{"compound": "AgCu4Sn", "space_group": "F-43m, cubic", "method": "MACE-MPA-0 (machine-learned potential)", "volume [Å³/atom]": 15}
{"compound": "SrCuTeF", "space_group": "P4/nmm", "method": "AM05", "volume [Å³/atom]": 20}
{"compound": "kesterite Ag2ZnSiS4", "method": "HSE06 hybrid DFT", "energy of formation [eV/atom]": -0.6}
{"compound": "lithium nitride (Li3N)", "space_group": "Pm-3m, cubic", "system": "+1% uniaxial strain parallel to [001]", "method": "r2SCAN meta-GGA", "energy relative to the unstrained cell [meV/atom]": 0.056, "uniaxial stress, positive in tension [GPa]": 0.984}
{"compound": "La2PTe", "space_group": "R-3m, rhombohedral", "method": "DFT (PBEsol)", "energy of formation [eV/atom]": -1.7}
{"compound": "hcp titanium", "system": "(10-10) plane strained biaxially by -2.4%", "method": "HSE06 hybrid DFT", "volume [Å³/atom]": 17, "measured": "unstrained Ti (P63/mmc): volume 17.64 Å³/atom (diffraction)"}
{"compound": "LaYCu2O4", "space_group": "P-3m1, trigonal", "method": "mBEEF", "energy of formation [eV/atom]": -2.6}
{"compound": "chalcostibite copper antimony disulfide", "system": "at 8 gigapascals", "method": "BEEF-vdW", "calculated smallest direct gap [eV]": 1.253, "measured": "CuSbS2 (Pnma) at ambient pressure: smallest direct gap 1.6 eV (300 K, optical absorption)"}
{"compound": "MgPdNiIn", "space_group": "F-43m", "method": "HSE06 hybrid DFT", "density of states within about 0.2 eV of the Fermi level [states/eV per atom]": 0.360, "mean Fermi velocity [10⁵ m/s]": 9.768, "shear modulus (Hill average) [GPa]": 32.56, "Young's modulus (Hill average) [GPa]": 89.32, "elastic constant C11 [GPa]": 128.9, "elastic constant C12 [GPa]": 109.4}
{"compound": "Nb2Pt", "space_group": "I4/mcm", "system": "+0.8% biaxial strain in the (001) plane", "method": "DFT (PBEsol)", "volume [Å³/atom]": 18}
{"compound": "InGa2Sb3", "space_group": "I-4m2, tetragonal", "system": "at 1 gigapascals", "method": "r²SCANh", "calculated band gap [eV]": 0.7}
{"compound": "Sc2Si2Se7", "space_group": "C2/m, monoclinic", "method": "r2SCAN meta-GGA", "remark": "without LO-TO splitting", "top optical phonon [cm-1]": 427}